DFT results

Crystal; Space group; System; Method; Remark; Result; expt.
ScInSi2O7; C2; +3% uniaxial strain along [010]; HSEsol; -; theoretical minimum direct band gap 4.985 eV; -
ε-Ag3Sn; Pmmn; +2.4% biaxial strain in the (010) plane; GGA-PBE; -; "mean density of states in a window of roughly ±0.2 eV centred on EF 0.289 states/eV per atom; strain energy 7.685 meV per atom; mean in-plane stress σ∥ (positive = tensile) 2.558 GPa"; -
B2 TiZn; -; -; LDA; without LO-TO splitting; highest optical phonon frequency at Γ 239 cm⁻¹; -
ringwoodite (Mg2SiO4); -; -; r²SCAN; -; volume 9.4 Å³/atom; volume 9.36 Å³/atom (diffraction)
trigonal Pb3STe2; P-3m1; -; r²SCAN; -; theoretical bandgap 0.91 eV; -
TiSiO4; F-43m; at 5 GPa; r²SCAN; -; lowest Γ-point phonon frequency excluding acoustic modes (imaginary reported as negative) -124.6 cm⁻¹; -
IrO2; P42/mnm; -0.75% biaxial strain in the (001) plane; vdW-DF-C09; -; lowest Γ-point phonon frequency excluding acoustic modes (imaginary reported as negative) 146.5 cm⁻¹; -
Pb2SnS2Se; Imm2; -; LDA; doubtful: it includes the strain energy of another functional's geometry; ΔEf -0.54 eV/atom; -
orthorhombic PbSnO3; Cmcm; -; r2SCAN+rVV10; -; compression modulus 106 GPa; -
tetragonal TiTaO4; I-4m2; -; SevenNet-0 (machine-learned potential); without LO-TO splitting; highest optical phonon frequency at Γ 508 cm⁻¹; -
rhombohedral Zr3Mo2N5; R-3m; -1.5% biaxial strain in the (0001) plane; SCAN; -; "mean density of states in a window of roughly ±0.2 eV centred on EF 0.440 states/eV per atom; strain energy 6.235 meV per atom; mean in-plane stress σ∥ (positive = tensile) -6.114 GPa"; -
monoclinic WTiS2Se2; Cm; -; optB88-vdW; -; mean density of states in a window of roughly ±0.2 eV centred on EF 0.431 states/eV per atom; -
trigonal CdMn2Te3; P3m1; -2% uniaxial strain along [0001]; MACE-MPA-0 (machine-learned potential); -; "strain energy 1.027 meV per atom; axial stress under uniaxial loading (tensile positive) -0.596 GPa"; -
2H-SiC; P63mc; -0.5% biaxial strain in the (0001) plane; PBE0@PBE; -; theoretical bandgap 3.80 eV; unstrained SiC (2H, P63mc): band gap 3.2 eV
hexagonal SrCuSb; P63/mmc; +2% uniaxial strain along [0001]; r²SCAN; doubtful; mean density of states in a window of roughly ±0.2 eV centred on EF 0.061 states/eV per atom; -
hexagonal HfN; P-6m2; -; PET-OMAD-S (machine-learned potential); -; volume 11.7 Å³/atom; HfN (Fm-3m): volume 11.53 Å³/atom (diffraction)